GLLB-SC run on CaK2Se2 in P-3m1, +0.8% biaxial strain in the (10-10) plane finished: computed band-gap energy = 4.75 eV
GGA-PBEsol run on Ti3TaC2N2 in R-3m, +1.5% biaxial strain in the (10-10) plane finished: a = 3.032 Å, lattice parameter c = 30.13 Å, mass density = 7.728 g/cm³, average nearest-neighbor distance ⟨d_NN⟩ = 2.137 Å, shortest Ta nearest-neighbour distance = 2.194 Å, longest Ta–X distance (X = first-shell neighbor) = 2.208 Å
PET-OMat-S (machine-learned potential) run on MgZrPdCd in F-43m finished: min. optical phonon freq. at Γ (imag. as negative) = 81.54 1/cm
HSE06+D3(BJ) run on alpha-selenium dioxide finished: computed band-gap energy = 5.02 eV
GGA-PBEsol run on U₂NiZnSn₂ in P6̄m2, #187 finished: ΔH_f = -0.06 eV atom⁻¹
HSE06 hybrid DFT run on ZrNi2Si2 in I4/mmm finished: volume = 13.5 A^3/atom [experiment: volume 13.61 Å³/atom (diffraction)]
GGA-PBEsol run on Y₃Ru₂In in P4/mmm, #123 finished: computed band-gap energy = 0.00 eV
r2SCAN+D3(BJ) run on C₆H₃Cl₃ in C2/c, #15, P = 1 GPa finished: hole eff. mass (directional harmonic avg.) = 1.642 m_0
r2SCAN meta-GGA run on TiAu4 in Pnma finished: D(E) averaged from about 0.4 eV below to about 0.4 eV above E_F = 0.425 states/eV per atom, energy difference ΔE with respect to the I4/m phase = 0.69 meV/atom
r2SCAN+D3(BJ) run on C₂₄H₁₂Cl₆ in P1̄, #2 (remark: doubtful: the cell isn't fully relaxed) finished: volume = 12.6 A^3/atom
rVV10 run on Bi2Te3-type indium(III) telluride, +2.25% strain applied along the [112̄0] axis finished: D(E) averaged from about 0.2 eV below to about 0.2 eV above E_F = 0.320 states/eV per atom, elastic strain energy = 2.313 meV/atom, axial stress under uniaxial loading (tensile positive) = 0.997 GPa
vdW-DF-C09 run on InSbTe₃ in Cm, #8 (remark: doubtful: it includes the strain energy of another functional's geometry) finished: energy relative to the Cmc21 ordering = 2.042 meV/atom